First-principles data

compound, symmetry, system, functional, calculated energy band gap [eV], observed
AuCu3OS, R3m, -, HSE06, 2.46, -
HfTiN2Cl2, Pmm2, "two-dimensional crystal, 2-layer", rev-vdW-DF2, 0.35, -
InAlN2, P3m1, "(11-20) slab, t_film = 8.3 Å", HSE06@PBE, 2.11, "Al0.5In0.5N (alloy, wurtzite, P63mc): optical gap 2.56 eV (film, sputtered on sapphire, degenerate n-type 10^20-10^21 cm-3, Burstein-Moss shifted)"
In3GaSb2P2, Amm2, -, GGA-PBE, 0.00, -
TiTaC, Imma, -, GGA-PBEsol, 0.00, -
MgZnO2, Pmn21, "(100) surface, 9.8 Å film", HSE06@PBE, 3.89, Mg0.5Zn0.5O (alloy): band gap 4.5 eV (film)
ZrSnS2Se2, Pm, "two-dimensional crystal, 2-layer", GGA-PBE, 0.00, -
LiAlC, F-43m, -, rev-vdW-DF2, 1.13, -
SnSSe, Cm, "two-dimensional crystal, number of layers: 1", HSE06@PBE, 1.61, "SnSSe (alloy, P-3m1): band gap 1.59 eV (nanostructure, diffuse reflectance)"
Mg2Sn, P-62m, "(10-10) surface, 9.7 Å film", LDA, 0.00, "bulk Mg2Sn (antifluorite, Fm-3m): band gap 0.33 eV (0 K)"
zinc-blende SiGe, F-43m, "(110) surface, 7.9 Å film, hydrogen-capped", HSEsol, 1.85, "Si0.5Ge0.5 (alloy, amorphous): optical gap 1.45 eV (film, hydrogenated a-Si,Ge:H, about 50 at.% Ge, glow discharge, Tauc plot)"
magnesium metastannate, R32, -, r2SCANh, 3.53, "MgSnO3 (phase not stated): optical gap 3.38 eV (film, direct allowed, spray-deposited from 1:1 Mg:Sn solution, annealed at 500 C, Tauc plot)"